How well do first-principles methods describe RbYP2O7 (P21/c)?

Volume: calculated: r2SCAN 16.18 Å³/atom | expt.: 15.96 Å³/atom (293 K, diffraction)